{"formula": "selenium", "sg": "P3₁21", "case": "under biaxial strain of +1.5% in the (0001) plane", "xc": "r²SCAN+D3(BJ)", "volume [Å³ per atom]": 27.2, "expt.": "unstrained Se (P3221): volume 27.10 Å³/atom (diffraction)"}
{"formula": "Ru₄Ge₃Sn", "sg": "R3", "case": "under biaxial strain of +2.4% in the (0001) plane", "xc": "DFT (PBE)", "volume [Å³ per atom]": 15.9}